Ba2MnZn2As2O2 (I4/mmm): theory against experiment

Lattice constant c
- calculated, PBEsol: 19.09 Å
- calculated, r2SCAN: 19.49 Å
- lab: 19.509 Å (Sr2Mn2As2O2 type, neutron diffraction)
- lab: 19.478 Å
- lab: 19.509 Å (295 K, powder neutron diffraction)

Lattice constant a
- calculated, r2SCAN: 4.222 Å
- calculated, PBEsol: 4.17 Å
- lab: 4.243 Å (Sr2Mn2As2O2 type, neutron diffraction)
- lab: 4.243 Å (295 K, powder neutron diffraction)